TiS3 [P21/m] | HSE06+D3 | theoretical energy gap: 1.1 eV; vs experiment: band gap = 1.3 eV
monoclinic Na<sub>2</sub>WO<sub>2</sub>F<sub>4</sub> [C2/m] | vdW-DF2 (remark: doubtful) | harmonic mean of the directional hole effective masses: 3.047 m_0
tetragonal Mg<sub>2</sub>PbSiP<sub>4</sub> [I-4] | PBEsol | ΔE<sub>f</sub>: -0.2 eV per atom
rhombohedral Li<sub>4</sub>AgCl<sub>5</sub> [R3m] | r2SCAN (remark: without LO-TO splitting) | ω<sub>max</sub>(Γ): 428 cm-1
Mg3ZnO4 [Pmmm], +2.4% biaxial strain in the (001) plane | rigid-ion Morse (force field) | atomic volume: 10 A^3/atom
orthorhombic RbNa<sub>2</sub>P [Pmmn] | r2SCAN0 | atomic volume: 30 A^3/atom
tetragonal WPtRu [P4/nmm], in the WPtCu lattice | LAK | theoretical energy gap: 0.0 eV
monoclinic Be<sub>2</sub>HF<sub>3</sub> [C2] | PBEsol | atomic volume: 12 A^3/atom
cubic ordered MgTe<sub>0.25</sub>Se<sub>0.75</sub> [Pm-3m], +2% biaxial strain in (111), no Poisson relaxation | mBEEF | strain energy: 7.791 meV atom⁻¹ | mean in-plane stress (negative in compression): 2.837 GPa
tetragonal Na<sub>2</sub>AgPO<sub>4</sub> [I-42m] | r2SCAN | ΔE<sub>f</sub>: -2.0 eV per atom
Ta2Nb3C2N3 [P-6m2] | MACE-MPA-0 (machine-learned potential) | atomic volume: 11 A^3/atom
trigonal InGa<sub>3</sub>P<sub>3</sub>Sb [P3m1], at 2 gigapascals | SOGGA | atomic volume: 23 A^3/atom
trigonal LaAgCdP<sub>2</sub> [P3m1] | HSE06 | theoretical direct gap E<sub>g</sub>,dir: 1.533 eV | harmonic mean of the directional hole effective masses: 0.243 m_0
Cs4KRb3Te4 [P-43m] | r2SCAN | atomic volume: 56 A^3/atom
hexagonal YRuGa [P-6m2] | BEEF-vdW | ΔE<sub>f</sub>: -0.5 eV per atom
rhombohedral Mg<sub>2</sub>Cd<sub>2</sub>BeTe<sub>5</sub> [R3m] | PET-OMAD-S (machine-learned potential) (remark: without LO-TO splitting) | ω<sub>max</sub>(Γ): 463 cm-1
rhombohedral ordered Al<sub>0.5</sub>Ga<sub>0.5</sub>Sb [R3m], m/n superlattice, m = 4, n = 4 | PBEsol | theoretical energy gap: 0.4 eV
rhombohedral Sn<sub>3</sub>PO<sub>4</sub>F<sub>3</sub> [R3] | PBEsol | theoretical energy gap: 3.7 eV; vs experiment: band gap = 4.31 eV (powder, 295 K, diffuse reflectance)
Sn3Si [Pmma] | LDA | theoretical energy gap: 0.0 eV
monoclinic K<sub>3</sub>Bi<sub>3</sub>Te<sub>2</sub>SSe<sub>3</sub> [Cm] | r2SCAN | atomic volume: 32 A^3/atom
monoclinic LiCdInSe<sub>3</sub> [Cm], +2.4% biaxial strain in (001), no Poisson relaxation | HSE06 | theoretical direct gap E<sub>g</sub>,dir: 1.941 eV
orthorhombic Na<sub>2</sub>SiP<sub>2</sub> [Ibam] | PBEsol | bulk modulus: 33 GPa
tetragonal TaZnGaSi [I-4m2] | HSE06 | average DOS within approximately ±0.2 eV of the Fermi level: 0.313 states/eV per atom | mean magnitude of the group velocity on the Fermi surface: 4.897 10⁵ m/s | isotropic shear modulus μ (Hill approximation): 90.51 GPa | modulus of elasticity (Hill average): 225.4 GPa | elastic stiffness constant C<sub>11</sub>: 260.9 GPa | elastic stiffness constant C<sub>12</sub>: 145.6 GPa
monoclinic VTa<sub>2</sub>Nb<sub>2</sub> [C2/m] | r2SCAN | atomic volume: 17 A^3/atom
tetragonal Ta<sub>2</sub>RuNiSn<sub>2</sub> [I-42d] | B1WC | theoretical direct gap E<sub>g</sub>,dir: 1.250 eV
monoclinic Ca<sub>2</sub>MgN<sub>2</sub> [C2/m], under biaxial strain of +1% in the (001) plane | r2SCANh | theoretical energy gap: 1.2 eV
YPdSi2 [R-3m] | rSCAN (remark: doubtful: it includes the strain energy of another functional's geometry) | ΔE<sub>f</sub>: -0.8 eV per atom
monoclinic Ca<sub>4</sub>TeSF<sub>4</sub> [C2/m] | SevenNet-0 (machine-learned potential) | softest optical mode frequency at q = 0 (negative if unstable): 54.90 cm-1
triclinic Ag<sub>2</sub>Hg<sub>4</sub>B<sub>2</sub>Se<sub>3</sub>S<sub>5</sub> [P1] | PET-MAD-S 1.6 (machine-learned potential) | bulk modulus: 62 GPa
tetragonal CaAg<sub>2</sub>S<sub>2</sub> [I4/mmm] | PBEsol (remark: doubtful) | ⟨ε<sub>∞</sub>⟩: 10.18 | polarization-averaged long-wavelength refractive index: 3.191
Sc2GeTe [R-3m] | PET-MAD-S 1.6 (machine-learned potential) | ΔE<sub>f</sub>: -1.2 eV per atom
rhombohedral BeCd<sub>3</sub>TeS<sub>3</sub> [R3m] | GAM | softest optical mode frequency at q = 0 (negative if unstable): 46.74 cm-1